Calculated properties

Experimentally, LiNbO2 (P63/mmc) has a volume of 9.66 Å³/atom (diffraction). According to PET-OMAD-S (machine-learned potential), hexagonal lithium niobite (LiNbO2) [P63/mmc, hexagonal] has an average volume per atom of 9.4 Å^3/atom.
According to BEEF-vdW, orthorhombic TaV3Ir2Co4 [Cmmm, orthorhombic] has a density of electronic states g(E) within roughly 0.4 eV on either side of the Fermi level of 0.991 states/eV per atom.
According to HSE06, MgBeZn4S6 [Cm] has a ρ of 3.490 g/cc, an avg. NN distance rNN of 2.254 Å, an a-axis lattice constant of 6.566 Å, a cell parameter along the b axis of 11.37 Å, a lattice parameter c of 6.209 Å and a conventional-cell β of 90.03 °.
According to PET-OMat-S (machine-learned potential), TiCu6Al6 [Immm] has a compression modulus of 117 GPa.
At the LDA level, Nb4InSnC2 [P-6m2] shows a density of electronic states g(E) within roughly 0.2 eV on either side of the Fermi level of 0.489 states/eV per atom.
According to LDA, C2H6Zn [P21/c] (at 8 GPa) has a lowest zone-center optical phonon frequency (negative if imaginary) of 72.16 1/cm.
According to GAM, rhombohedral Sc2AsSb [R-3m, rhombohedral] has an enthalpy of formation of -0.58 eV/atom.
At the r2SCAN level, tetragonal Ti3W2Rh [I4/mmm, tetragonal] (I4/mmm ordered phase, 67% dissimilar pairs) shows a ρ of 11.02 g/cc, an avg. NN distance rNN of 2.695 Å, an a-axis lattice constant of 4.433 Å and a lattice parameter c of 18.84 Å.